Within SCAN, the point defect V_Ru^0 in tetragonal AlRhRu [I4mm] (27-atom host supercell, chemical potentials taken from the elemental phases) (remark: doubtful: it includes the strain energy of another functional's geometry) is found to have a ΔE_f of 0.90 eV. Within PBEsol, a (10-10)-oriented trigonal Sn3SeTe2 surface [P-3m1] (slab thickness = 11.4 Å) is found to have a mean nearest-neighbour (NN) spacing of 2.932 Å, a film thickness (nucleus to nucleus) of 10.21 Å and a min. internuclear distance of 2.804 Å. Within HSE06@PBE, the (100) surface of Ga2AlP3 [I-4m2] (7.7 Å film) is found to have a VBM depth below vacuum of 5.96 eV. Within PBEsol, the point defect Bi_Sn in inverse perovskite SnSr3O (1 in every 7 substituted) is found to have a substitution energy of -0.13 eV. Within MACE-MPA-0+D3(BJ) (machine-learned potential), tetragonal HfGeSnSiO8 [I-4m2] (remark: doubtful: the cell and its end members may not have kept one structure) is found to have an alloy formation enthalpy from the I-4m2 parent compounds HfGeSi2O8 and HfGeSn2O8 of -68.20 meV atom⁻¹. Within PET-OMAD-S+D3(BJ) (machine-learned potential), orthorhombic ZrHfSi2Se2 [Imma] is found to have a bulk modulus of 126 GPa. Within PBEsol, orthorhombic VTlO3 [Pbcm] is found to have an a of 5.169 Å, a cell length b of 10.95 Å, a c-axis lattice parameter of 5.760 Å, a density ρ of 6.177 g/cc, a mean nearest-neighbour (NN) spacing of 1.906 Å and a min. internuclear distance of 1.638 Å. Experiment gives it a = 5.16, b = 11.22, c = 5.73 Å (X-ray diffraction, on the paper's own axes) and a density of 6.09 g/cm³ (290 K). ferroelectric TaLiO3 was studied in MACE-MPA-0 (machine-learned potential), where its isotropic shear modulus μ (Hill approximation) equals 83.36 GPa, its polycrystalline Young's modulus (Hill) equals 202.3 GPa, its second-order elastic constant C11 equals 217.6 GPa, its second-order elastic constant C12 equals 48.07 GPa, its second-order elastic constant C13 equals 73.44 GPa and its second-order elastic constant C33 equals 239.8 GPa. Measurements on it find a shear modulus of 92.02 GPa (trigonal, 298 K, Hill average of measured adiabatic single-crystal elastic constants), a Young's modulus of 200 GPa (approximate value), a C11 of 233 GPa (298 K), a C12 of 47 GPa (single crystal, 298 K, constant field), a C13 of 83.58 GPa (296 K, ultrasonic velocities) and a C33 of 275 GPa (trigonal, single crystal, constant electric field). monoclinic ZrHf2S6 [C2/m] was studied in SevenNet-l3i5+D3(BJ) (machine-learned potential), where its bulk modulus equals 45 GPa. Within PBE0@PBE, a (110) film of InP (about 8 Å thick, with As for the outermost P) is found to have a calculated E_g (direct) of 2.438 eV. a (110)-oriented tetragonal GaInSc2N4 surface [P4/mmm] (slab thickness = 6.7 Å) was studied in LDA (remark: doubtful: it includes the strain energy of another functional's geometry), where its γ_surf equals 1.18 J/m^2. a (11-20)-oriented rhombohedral CsSbF6 surface [R-3] (slab thickness = 11.3 Å) was studied in r2SCAN, where its VBM depth below vacuum equals 9.98 eV. hexagonal Na3I2Br [P-6m2] was studied in PET-OMat-S (machine-learned potential), where its isotropic shear modulus μ (Hill approximation) equals 6.94 GPa, its polycrystalline Young's modulus (Hill) equals 18.19 GPa, its second-order elastic constant C11 equals 26.61 GPa, its second-order elastic constant C12 equals 11.40 GPa, its second-order elastic constant C13 equals 8.08 GPa and its second-order elastic constant C33 equals 36.46 GPa. A 2D sheet of 3R-NbSe2 (2L) was studied in LDA, where its vacuum work function equals 5.83 eV. In the lab, NbSe2 (P63/mmc) shows a work function of 5.9 eV. rhombohedral CdSnSeTe [R3m] was studied in r²SCAN+SOC, where its electronic density of states near the Fermi level (within about 0.4 eV) equals 0.128 states/eV per atom. Within PBE, a neutral In vacancy (site 2 of 2) in a sheet of InGaTe2 (36-atom cell) is found to have a thickness d from the bottommost to the topmost atom of 5.383 Å, an average outward relaxation of the first-neighbor shell around the defect of 0.121 Å and a maximum host-atom displacement of 0.869 Å.